DFT results

DD-r2SCANH run on monoclinic Cs3LaLu2S6 [No. 8] finished: calculated smallest valence-to-conduction band gap at the same k-point = 4.356 eV
HSEsol run on orthorhombic Na2PdS2 [No. 36] finished: calculated smallest valence-to-conduction band gap at the same k-point = 2.607 eV, hole effective mass mh* harmonically averaged over directions = 1.256 mₑ
HSE06 run on CsKH2Br4 [I422], on the lattice of CsKH2Cl4 finished: calculated smallest valence-to-conduction band gap at the same k-point = 5.726 eV
PBEsol run on tetragonal NaAgCdSiTe4 [No. 82], on the lattice of NaAgZnSiTe4 finished: calculated smallest valence-to-conduction band gap at the same k-point = 1.249 eV
HSE06 run on Zn3Cd3Se2Te4 [P3m1] finished: calculated smallest valence-to-conduction band gap at the same k-point = 0.854 eV
HSE06 run on rhombohedral Zn5S4Te [No. 160], at 4.5 GPa finished: calculated smallest valence-to-conduction band gap at the same k-point = 1.269 eV
HSE06 run on chalcopyrite CuAlS2, at 4 GPa finished: calculated smallest valence-to-conduction band gap at the same k-point = 3.055 eV [experiment: CuAlS2 (chalcopyrite, I-42d) at ambient pressure: band gap = 3.6 eV]
HSE06 run on rhombohedral InGaZnO4 [No. 160], -1.5% uniaxial strain along [11-20] finished: calculated smallest valence-to-conduction band gap at the same k-point = 3.009 eV, strain-induced change in total energy = 1.463 meV atom⁻¹, uniaxial stress (+ tensile, − compressive) = -2.727 GPa [experiment: unstrained InGaZnO4 (R-3m): band gap = 3.27 eV (powder, optical gap)]
vdW-DF3-opt2 run on cubic Sr2AuSb [No. 225] finished: calculated smallest valence-to-conduction band gap at the same k-point = 0.746 eV
HSE06 run on trigonal AlB7N8 [No. 156], -1% biaxial strain in the (0001) plane finished: calculated smallest valence-to-conduction band gap at the same k-point = 5.976 eV
HSE06 run on Fr2CdTe2 [Ibam] finished: calculated smallest valence-to-conduction band gap at the same k-point = 2.421 eV
HISS run on trigonal SnGeSi4 [No. 156] finished: calculated smallest valence-to-conduction band gap at the same k-point = 1.156 eV